rhombohedral YUAs2 [R-3m] / DFT-PBE / volume 24.4 Å³/atom
monoclinic zinc hydroxide fluoride [P21] / DFT-r2SCAN / volume 10.0 Å³/atom; vs experiment: Zn(OH)F (Pnma): volume = 9.38 Å³/atom (diffraction)
tetragonal GdMg [P4/mmm] / r²SCAN+rVV10 / volume 27.9 Å³/atom; vs experiment: GdMg (Pm-3m): volume = 27.96 Å³/atom (diffraction)
cubic Li2PdCuH6 [Fm-3m] / DFT-r2SCAN / volume 8.0 Å³/atom